DFT-PBEsol gives a BiSbSeTe2(010) slab (Cm) (6.4 Å thin film) a computed VBM–CBM gap of 0.17 eV.
DFT-PBE gives the (100) surface of Tl2FeGeTe4 (I-42m) (12.3 Å film) (remark: doubtful: it includes the strain energy of another functional's geometry) an E_surf of 0.18 J/m².
DFT-PBE predicts that bromine at the tellurium position in ordered MgTe0.5Se0.5 (P-4m2) (1 in every 8 substituted) has a computed energy gap between occupied and unoccupied states of 0.000 eV.
WC gives a neutral Pd vacancy in K2PdCl4 (P4/mmm) (28-atom cell) a net μ_spin per cell of 2 μ_B and a largest on-site spin moment of 0.292 μ_B.
DFT-PBE predicts that a D019 MoCo3(10-10) slab (P6_3/mmc) (4.4 Å thin film) has a density of states within about 0.2 eV of the Fermi energy of 1.201 states/eV per atom, a spin polarization P close to the Fermi level of -43.50 % and a largest on-site spin moment of 1.525 μ_B.
WC predicts that the (001) surface of Ta2C (Pbcn) (10.7 Å film) (remark: doubtful: it includes the strain energy of another functional's geometry) has an E_surf of 4.01 J/m².
DFT-PBE predicts that neutral antisite silicon on the germanium sublattice (next to 3 Ge and 1 Si) in Ge2Si (P3m1) (biaxial ε∥ = +4.5% in (0001) ({111} in cubic indices), 24 atoms/cell, Ge-rich chemical potentials) (remark: doubtful: it includes the strain energy of another functional's geometry) has an energy of formation of -0.11 eV.
DFT (LDA) predicts that YScIn2AlN5 (Imm2) (remark: doubtful) has a direction-averaged hole mass mh (harmonic mean) of 0.496 m0.
revPBE predicts that ordered K0.5Na0.5BrF4 (I422) has a computed largest energy gap near the Fermi level of 3.073 eV and a computed energy gap between occupied and unoccupied states of 3.073 eV.
PBE+D4 gives ordered Mg0.75Cd0.25O (Pm-3m) (remark: doubtful: it includes the strain energy of another functional's geometry) a ΔE_mix vs. Fm-3m MgO and Fm-3m CdO of 126.3 meV/atom.
GFN1-xTB (tight binding) gives neutral fluorine in an interstitial position in ordered Ge0.25Si0.75 (R3m) (supercell size: 32 atoms) a computed largest energy gap near the Fermi level of 0.413 eV and a computed energy gap between occupied and unoccupied states of 0.000 eV.
DFT-PBEsol predicts that a NaMoSO(11-20) slab (R3m) (4.6 Å thin film) has a mean distance to the closest neighbouring atom of 2.147 Å, a film thickness (nucleus to nucleus) of 4.354 Å and a minimum interatomic distance of 1.912 Å.
DFT-PBE predicts that C40 TaSi2 (P6_222) has a density of states within about 0.2 eV of the Fermi energy of 0.365 states/eV per atom.
HSE06@PBE gives an YInB2N4(010) slab (Cm) (7.2 Å thin film) an electron affinity of 2.85 eV.
DFT-r2SCAN gives LaCrGe3 (P6_3/mmc) a density of states within about 0.4 eV of the Fermi energy of 0.420 states/eV per atom, a spin polarization P close to the Fermi level of 8.69 % and a largest on-site spin moment of 2.152 μ_B. Experiment gives it an ordered moment of 1.25 μB (hexagonal BaNiO3-type, for Cr).
PET-MAD-S 1.6+D3(BJ) (machine-learned potential) predicts that PbSiC2 (P3m1) has an atomic volume of 14.1 Å³/atom.